Simulation summary

| crystal | space group | system | lab value | method | remark | calculated energy band gap [eV] |
|---|---|---|---|---|---|---|
| HfGeSiS6 | P2 | - | - | DFT-PBE | - | 1.5 |
| Li4YTaO6 | C2 | - | - | GW (G₀W₀@PBEsol) | - | 6.0 |
| BaAl2TiO6 | P2_1/m | - | - | DFT-PBEsol | - | 1.6 |
| tetragonal Sr2MgWO6 | - | -0.8% uniaxial strain along [001] | unstrained Sr2MgWO6 (I4/m): optical gap 3.6 eV (at room temperature, from the onset of optical absorption) | HSE06@PBE | - | 4.8 |
| Au3Ag2Cu2Al2 | P3m1 | - | - | revPBE | - | 0.0 |
| Ta2TiCrO8 | Imm2 | - | - | DFT-PBE | - | 0.0 |
| InBNP | P3m1 | -0.8% biaxial strain in the (0001) plane | - | DFT-PBE | - | 0.0 |
| zinc blende SnC | F-43m | - | - | GW (G₀W₀@PBE) | - | 1.3 |
| AgCl | P6_3mc | - | AgCl (phase not stated): band gap 3.2 eV (50 K) | PBEsol+U | - | 1.0 |
| cubic SrZrO3 | Pm-3m | - | - | LDA (VWN) | - | 3.3 |
| paraelectric LiNbO3 | - | - | LiNbO3 (R3c): band gap 3.97 eV (optical absorption edge) | mBJ | - | 3.3 |
| In5BN6 | Cm | - | - | r2SCAN+D3(BJ) | doubtful: the gap is so narrow that the bands may be crossed or inverted | 0.1 |
| Ga4AlN5 | I-4 | - | Al0.2Ga0.8N (alloy, P63mc): optical gap 3.88 eV (film, 298 K, n-type, on sapphire, transmission cut-off near 320 nm, optical transmission) | DFT-PBEsol | - | 2.2 |
| tetragonal ZrO2 | - | +1.5% biaxial strain in the (001) plane | unstrained ZrO2 (tetragonal, P42/nmc): band gap 5.8 eV | DFT-HSE06 | - | 5.4 |
| NbW | Cmmm | - | - | AM05+SOC | - | 0.0 |
| MoSSe | P63mc | - | MoSSe (Janus 1H monolayer, P3m1): optical gap 1.75 eV (monolayer, 77 K, photoluminescence) | GW (G₀W₀@PBE) | doubtful | 1.0 |
| V2O5 | I4/mmm | at 4 GPa | V2O5 (orthorhombic layered (Pmmn)) at ambient pressure: optical gap 2.3 eV (single crystal, 300 K, transmission EELS) | PBE+D2 | - | 0.0 |
| B3AlP2Sb2 | Amm2 | +1.8% shear strain between [100] and [010] | - | DFT-r2SCAN | - | 0.0 |
| BaSrZr2O6 | P4/mmm | +0.75% biaxial strain in the (001) plane | - | rVV10 | - | 3.2 |
| In4Te2SeS | - | 2D sheet | - | DFT-PBEsol | - | 1.0 |
| Ga7AlP2As6 | R3 | +2.4% biaxial strain in the (0001) plane, other dimensions held | - | PBE+D3(BJ) | - | 0.0 |
| Co7NiSi8 | R3 | -1.5% biaxial strain in the (0001) plane | - | DFT-PBEsol | - | 0.0 |
| CSi9 | Cm | -3.6% uniaxial strain along [001], other dimensions held | - | DFT-r2SCAN | - | 0.0 |
| TiCoCl6 | R3 | - | - | r2SCAN+rVV10 | - | 1.2 |